crystal, symmetry, case, functional, remark, result, experiment
hexagonal intermetallic Ag3Cu, P6_3/mmc, -, r2SCAN, -, electronic DOS in a window of about ±0.2 eV centered on the Fermi energy 0.289 states/eV per atom, -
tetragonal lanthanum vanadium oxide LaVO4, I4_1/a, input structure in space group I41/a, HSE03, -, calculated min. direct gap 4.469 eV, -
hexagonal vanadium phosphide VP, P-6m2, -, r2SCAN, -, basal-plane resistivity due to electron-phonon scattering at 300 K 33.46 μΩ cm; phonon-limited resistivity along the c axis at 300 K 16.89 μΩ cm; electron-phonon coupling strength λ 0.123; electronic mean free path at T = 300 K 13.48 nm, -
Mg2Si, Fm-3m, -3.6% uniaxial strain along [001], HSE06, -, calculated min. direct gap 2.533 eV; elastic strain energy 10.64 meV atom⁻¹; stress along the uniaxial loading direction (positive for tension) -4.513 GPa, "unstrained Mg2Si (fluorite, Fm-3m): smallest direct gap = 2.1 eV (Γ15 to Γ1 transition, from optical spectra)"
alpha-MgCl2, R-3m, -, r2SCAN+D3(BJ), without LO-TO splitting, top zone-centre optical mode 353 cm-1, -
cubic Cu, Fm-3m, -, CHGNet 0.3.0 (machine-learned potential), -, V/N 12 Å³/atom, volume = 11.60 Å³/atom (diffraction)
kutnahorite (CaMnC2O6), -, -, PBEsol, -, magnetic moment per atom 0.5 μB per atom, -
cubic nickel antimonide Ni3Sb, Pm-3m, -, PBEsol, -, V/N 12 Å³/atom, Ni3Sb (Pmmn): volume = 13.02 Å³/atom (diffraction)
orthorhombic ScZr2ZnCu2Al3, Amm2, -, PBEsol, -, formation enthalpy -0.4 eV atom⁻¹, -
TiSnS4, P2221, -, LAK, -, calculated min. direct gap 2.163 eV, -
hexagonal intermetallic Be2Ta, P6/mmm, -, r2SCAN, -, formation enthalpy -0.2 eV atom⁻¹, -
hexagonal cesium rubidium iodide CsRbI2, P-6m2, -, PBEsol, -, maximum zone-centre phonon frequency ω_max of the modelled cell 78.32 cm-1, -
Na2SrOsO6, Fm-3m, -, r2SCAN+D3(BJ), without LO-TO splitting, top zone-centre optical mode 892 cm-1, -
B11 TiAu, P4/nmm, -, r2SCAN, -, basal-plane resistivity due to electron-phonon scattering at 300 K 12.83 μΩ cm; phonon-limited resistivity along the c axis at 300 K 32.77 μΩ cm; electron-phonon coupling strength λ 0.247; electronic mean free path at T = 300 K 8.944 nm, -
rhombohedral gold tin antimonide AuSn2Sb, R3m, -, optB88-vdW, -, electronic DOS in a window of about ±0.2 eV centered on the Fermi energy 0.514 states/eV per atom; mean magnitude of the group velocity on the Fermi surface 8.192 10⁵ m/s, -
rhombohedral intermetallic Ta2VCo3, R-3m, -, PBEsol, -, electronic DOS in a window of about ±0.4 eV centered on the Fermi energy 1.083 states/eV per atom; G_VRH 127.6 GPa; modulus of elasticity (Hill average) 329.1 GPa; elastic tensor component C11 456.8 GPa; elastic tensor component C12 138.5 GPa; elastic tensor component C13 175.9 GPa, -
tetragonal intermetallic Ti2ZnNi3Al2, P-4m2, -, LDA, -, formation enthalpy -0.6 eV atom⁻¹, -
cubic Ba2ZrGeO6, Fm-3m, -, r2SCAN, -, calculated min. direct gap 4.537 eV, -
Cd3TeS2, C2, -, TM, doubtful: it includes the strain energy of another functional's geometry, formation enthalpy -0.5 eV atom⁻¹, -
Mg2Zn3Se4Te, R3m, -, HSE06, -, formation enthalpy -1.0 eV atom⁻¹, -
cubic intermetallic ScIr2Ga, Fm-3m, +2% isotropic strain within the (110) plane, HSE06, -, electronic DOS in a window of about ±0.2 eV centered on the Fermi energy 0.074 states/eV per atom; elastic strain energy 14.42 meV atom⁻¹; mean in-plane normal stress in the tension-positive convention 7.476 GPa, -
monoclinic MgSiO3, C2/m, +0.8% isotropic strain within the (001) plane, DD-RSH-CAM, -, calculated bandgap energy 8.8 eV, "unstrained MgSiO3 (enstatite, Pbca): band gap = 8.8 eV (300 K, normal-incidence specular reflectance)"
MgZnO2, P-4m2, -2% biaxial strain in the (001) plane, PET-OMat-S (machine-learned potential), -, "average lattice thermal conductivity at 300 K 30.75 W m⁻¹ K⁻¹; lattice thermal conductivity perpendicular to the c axis at 300 K 35.16 W m⁻¹ K⁻¹; c-axis κ_lat at 300 K 21.92 W m⁻¹ K⁻¹; mean phonon thermal conductivity κ_ph at 300 K, excluding phonon-isotope scattering 32.91 W m⁻¹ K⁻¹", -
tetragonal intermetallic HfFeGa5, P4/mmm, "under uniaxial strain of -3.6% in the [100] direction, other dimensions fixed", r2SCAN, -, electronic DOS in a window of about ±0.2 eV centered on the Fermi energy 0.314 states/eV per atom; elastic strain energy 16.09 meV atom⁻¹; stress along the uniaxial loading direction (positive for tension) -9.405 GPa, -